Calculated properties

Compound; Symmetry; System; Functional; Average volume per atom [Å3/atom]; measured
HfNbN2; Pmmn; -; PET-MAD-S 1.6 (machine-learned potential); 11.1; -
Ba2ZrTiO6; P4/mmm; at 8 GPa; rigid-ion Morse (force field); 13.3; -
TaW2Co2; I4/mmm; -; DFT (LDA); 13.6; -
Al4TeSeS2; P3m1; -; DFT (LDA); 23.7; -
epsilon-CoSi; -; -2% [001] uniaxial strain; DFT-PBEsol; 10.5; -
MnFe3; Pmm2; (010) biaxial strain, ε = +1.6%; PET-OMat-S (machine-learned potential); 10.5; -
InAlN2; P3m1; -; r²SCAN+rVV10; 12.9; -
LaY3Al8; P-4m2; -; PET-OMat-S (machine-learned potential); 20.9; -
HfZrNb2O8; Amm2; -2% biaxial strain in the (001) plane; PET-MAD-S 1.6 (machine-learned potential); 10.5; -
perovskite CsCdF3; -; (111) biaxial strain, ε = +2%; DFT (LDA); 17.2; -
tetragonal PbTiO3; P4mm; -; rev-vdW-DF2; 12.8; volume 12.63 Å³/atom (diffraction)
Zn2HfSiO6; R3; -; DFT-PBE; 10.5; -
MgZn3B; P6/mmm; at 6 GPa; DFT-PBE; 13.7; -
MnFe2PdNi8; P4mm; +1.5% [001] uniaxial strain; DFT-PBE; 11.7; -
MgSnGe2Sb4; Cm; +3% uniaxial strain along [010]; DFT-PBE; 28.3; -
ordered Sc0.5In0.5N; R-3m; (0001) biaxial strain, ε = -1%; DFT-PBE; 12.1; -
NbVMoO8; Cm; -1% uniaxial strain along [001]; DFT (r2SCAN); 13.4; -
K2NiF4-type Sr2TiO4; -; (110) biaxial strain, ε = +2%; rigid-ion Morse (force field); 14.3; unstrained Sr2TiO4 (I4/mmm): volume 13.58 Å³/atom (diffraction)
ordered CuS0.5Se0.5; P3m1; (0001) biaxial strain, ε = -1%; PET-OMat-S (machine-learned potential); 18.3; -
RbPb2I5; I4/mcm; 4 GPa; DFT-PBEsol; 32.5; -
Nb2O2F3; C2/c; (001) biaxial strain, ε = +3%; PET-MAD-S 1.6 (machine-learned potential); 13.2; unstrained Nb2O2F3 (C2/c): volume 12.79 Å³/atom (296 K, diffraction)
Sb2Te3; R-3m; -; r²SCAN+rVV10; 33.0; volume 31.97 Å³/atom (302 K, diffraction)
WTi2SnS8; C2/m; -2% [001] uniaxial strain; DFT-PBE; 21.1; -
gahnite (ZnAl2O4); -; +1.5% [111] uniaxial strain; DFT-PBEsol; 9.6; unstrained ZnAl2O4 (Fd-3m): volume 9.44 Å³/atom (diffraction)